DFT results

With PBE, we obtain for Pb2TiS6 [P-3m1, trigonal] a calculated electronic gap between occupied and empty levels of 0.018 eV. Calculations on Sb at the Ta position in WTaS4 [P-6m2, hexagonal] (substitution level 1/4) with r2SCAN (remark: doubtful) yield a density of states N(E) averaged over approximately EF ± 0.4 eV of 0.196 states/eV per atom. With PET-OMat-S (machine-learned potential), we obtain for a neutral Ti vacancy defect in TiHfO4 [I-4m2, tetragonal] (30-atom supercell, referenced to the pure elements) a formation energy E_f of 15.47 eV. With WC, we obtain for N at the O position (next to 2 Ta) in TaScBa2O6 [Amm2, orthorhombic] (substitution level 1/18) (remark: doubtful: it includes the strain energy of another functional's geometry) a substitution energy E_sub of 4.42 eV. Experiment gives Pd (fcc, Fm-3m) a mean surface energy of 2.1 J/m². Calculations on the Pd(110) surface (thickness t = 11.0 Å) with SevenNet-0 (machine-learned potential) yield a surface formation energy of 1.38 J/m^2. Experimentally, AlN (P63mc) has a volume of 10.43 Å³/atom (diffraction). Calculations on cubic AlN [F-43m, cubic] with PBEsol yield an atomic volume of 10.5 Å3/atom. Calculations on Co2PtPdSi2 [P-4m2] with PBE yield a stiffness matrix element C33 of 327.1 GPa, a stiffness matrix element C44 of 52.46 GPa and a Voigt-Reuss-Hill Poisson ratio ν_VRH of 0.333. Calculations on GeSiO4 [Cmmm] with PBE+D3(BJ) yield a calculated maximum bandgap in the neighbourhood of the Fermi energy of 2.793 eV and a calculated electronic gap between occupied and empty levels of 2.793 eV. With LDA, we obtain for Ga4RuLi [P4/mmm, tetragonal] a density of states N(E) averaged over approximately EF ± 0.4 eV of 0.365 states/eV per atom. Calculations on ZrGe2Si3N8 [Pm, monoclinic] with PBEsol (remark: doubtful: it includes the strain energy of another functional's geometry) yield an E_f of -0.78 eV atom⁻¹. With RPBE, we obtain for the InNi3(111) surface [Pm-3m, cubic] (thickness t = 6.5 Å) (remark: doubtful: it includes the strain energy of another functional's geometry) a surface formation energy of 1.28 J/m^2. With PBEsol, we obtain for the (010) surface of CoFe [Cmmm] (15.9 Å film) a surface formation energy of 2.63 J/m^2. With PET-OMAD-S (machine-learned potential), we obtain for B6N3SbP2 [P31m, trigonal] an E_f of 0.01 eV atom⁻¹. With r2SCAN+D3(BJ), we obtain for Si at the Ga position (site 1 of 6) in Ga3InTe4 [P3m1, trigonal] (16.7% Si doping) a calculated electronic gap between occupied and empty levels of 0.000 eV. With PET-OMAD-S (machine-learned potential), we obtain for Pt2SiGe [Pmc21, orthorhombic] an atomic volume of 15.5 Å3/atom. With PBEsol, we obtain for a sheet of MnBi2Te4 a calculated maximum bandgap in the neighbourhood of the Fermi energy of 0.502 eV and a calculated electronic gap between occupied and empty levels of 0.502 eV. Calculations on a neutral Cr vacancy defect in CrLiS2 [C2/m, monoclinic] (32-site supercell) with AM05 yield a total magnetic moment per cell of 2.096 μ_B and a maximum spin magnetic moment on a single atom of 2.562 μ_B. Measurements on the (0001) surface of Ru (P63/mmc) find a work function of 5.4 eV ((0001) face). Calculations on the (0001) surface of hcp Ru [P63/mmc] (10.7 Å film) with RPBE yield a work function φ of 4.75 eV. With PBE, we obtain for the VRu3Zr3Si2(10-10) surface [P-62m, hexagonal] (thickness t = 22.9 Å) a work function φ of 3.47 eV. Experiment gives CdTe (zinc blende, F-43m) an electron affinity of 4.28 eV (300 K). With HSE06@PBE, we obtain for the wurtzite CdTe(11-20) surface (thickness t = 14.0 Å) an electron affinity χ of 3.87 eV. Calculations on the (110) surface of TiVGe2Si2 [F222] (4.2 Å film) with PBE yield a work function φ of 4.54 eV. Calculations on a sheet of Sn3Se4S2 [P-1] (1 layer) with GLLB-SC yield a calculated band gap of 1.97 eV. With PBE, we obtain for the AlScN2(10-10) surface [R-3m, rhombohedral] (thickness t = 3.5 Å) an ionization potential (IP) of 4.19 eV. Calculations on the (010) surface of wolframite InTaO4 [P2/c] (11.6 Å film) with optB86b-vdW yield an electron affinity χ of 4.06 eV.